Within DFT (PBE), La2ScLuO6 (P3m1) is found to have a volume of 14.5 Å³/atom.
When unstrained CdTe (F-43m) is measured, the volume is 34.01 Å³/atom (diffraction). zinc-blende CdTe (F-43m) (+1% biaxial strain in the (111) plane) was studied in r2SCAN meta-GGA, where its volume equals 35.7 Å³/atom.
Within PET-OMat-S (machine-learned potential), ReMnPt4Ga2 (R-3m) is found to have a volume of 15.4 Å³/atom.
Within SevenNet-l3i5 (machine-learned potential), MoReS6 (P4/m) is found to have a volume of 21.1 Å³/atom.
HfVN2 (P-6m2) was studied in DFT (PBE), where its volume equals 10.2 Å³/atom.
V2CO (R-3m) ((0001) in-plane biaxial strain of +2%) was studied in DFT (PBE), where its volume equals 9.6 Å³/atom.
In4GaAs5 (R3m) (at 1 GPa) was studied in PET-MAD-S 1.6 (machine-learned potential), where its volume equals 26.9 Å³/atom.
Li6MgCl8 (Fm-3m) ((110) in-plane biaxial strain of -2.25%) was studied in DFT-LDA, where its volume equals 16.1 Å³/atom.
Ca2ScNbO6 (P4/mmm) (at 1.5 GPa) was studied in DFT (PBEsol), where its volume equals 12.6 Å³/atom.
HfSnSe4 (Imma) was studied in MACE-MPA-0 (machine-learned potential), where its volume equals 27.9 Å³/atom.
Within r2SCAN meta-GGA, TiW2NbO8 (Pmmm) (uniaxial [010] strain of +3%) is found to have a volume of 11.4 Å³/atom.
In the lab, unstrained ZnTe (F-43m) shows a volume of 28.22 Å³/atom (diffraction). Within r2SCAN meta-GGA, ZnTe (F-43m) (+2.4% biaxial strain in the (001) plane) is found to have a volume of 29.2 Å³/atom.
Within DFT (PBEsol), IrMoO5 (Amm2) ((001) in-plane biaxial strain of +1.6%) is found to have a volume of 13.3 Å³/atom.
Within DFT-LDA, Mn3Fe3Si2 (P-6m2) (remark: doubtful) is found to have a volume of 10.3 Å³/atom.
ordered Hg0.2Zn0.8S (I-4m2) was studied in DFT (PBE), where its volume equals 21.4 Å³/atom.
MgZnO2 (P3m1) was studied in MACE-MPA-0 (machine-learned potential), where its volume equals 12.3 Å³/atom.